crystal & symmetry & case & functional & result & experimental value \\
\hline
Cs$_2$AgTaS$_4$ & No. 70 & +3% uniaxial strain along [001], other dimensions held & DFT (PBE) & calculated minimum direct energy gap 2.653 eV & - \\
SiGe & P3m1 & - & GW (G₀W₀@PBE) & calculated electronic band gap 0.85 eV & Si0.5Ge0.5 (alloy, amorphous): optical gap = 1.45 eV (film, hydrogenated a-Si,Ge:H, about 50 at.% Ge, glow discharge, Tauc plot) \\
α-cristobalite silicon dioxide & No. 92 & - & DFT (PBE) & atomic volume 15.3 Å³ per atom & volume = 14.27 Å³/atom (diffraction) \\
HfZrTiSe$_6$ & - & freestanding sheet, +1.5% biaxial strain in its plane & DFT (PBEsol) & mean distance to the closest neighbouring atom 2.596 angstrom; separation of the outermost nuclei along the surface normal 3.077 angstrom; smallest first-neighbour distance of selenium 2.577 angstrom; longest Se–X distance (X = first-shell neighbor) 2.674 angstrom & - \\
BaSrZr$_2$O$_6$ & No. 38 & started as Amm2 & DFT (PBE) & atomic volume 14.9 Å³ per atom & - \\
Al$_2$InN$_3$ & No. 164 & -1% biaxial strain in the (0001) plane & PBEsol+D3 & electron effective mass m* 0.36 mₑ & - \\
Y3NbO7 & Cmmm & - & DFT (r2SCAN) & harmonic average of the effective mass of holes over crystal directions 1.534 mₑ & - \\
hafnium(IV) telluride (HfTe$_2$) & No. 164 & +1.2% biaxial strain in the (0001) plane & PBE+D3(BJ) & relative change in the (0001) interplanar spacing -0.519 % & - \\
palladium (Pd) & No. 227 & - & DFT (r2SCAN) & bulk elastic modulus 164 GPa & Pd (Fm-3m): bulk modulus = 189 GPa (isothermal) \\
HfZrTiN$_3$ & No. 156 & +1.2% biaxial strain in the (0001) plane & PET-MAD-S 1.6 (machine-learned potential) & atomic volume 11.3 Å³ per atom & - \\
WSnS$_3$Se & No. 156 & - & DFT-LDA & calculated electronic band gap 0.00 eV & - \\
TaSi3C2Ge2 & P3m1 & - & rev-vdW-DF2 & atomic volume 14.6 Å³ per atom & - \\
CuInO2 & R3m & +0.75% uniaxial strain along [11-20] & DFT (PBEsol) & calculated electronic band gap 0.00 eV & - \\
RhCu & P-6m2 & - & MACE-MPA-0 (machine-learned potential) & minimum optical phonon frequency ω$_{min}$ at the Γ point (imaginary modes negative) 105.8 1/cm & - \\
PdAu & No. 166 & +2.25% biaxial strain in the (0001) plane & DFT (PBEsol) & mean density of states in a window of roughly ±0.2 eV centred on E$_F$ 0.673 states/eV per atom; avg. Fermi velocity v$_F$ 4.805 10⁵ m/s; strain energy 12.27 meV per atom; average in-plane normal stress (+ tensile, − compressive) 5.273 GPa & - \\
Na2In2O3Se & Imm2 & - & mBJ & calculated electronic band gap 1.86 eV & - \\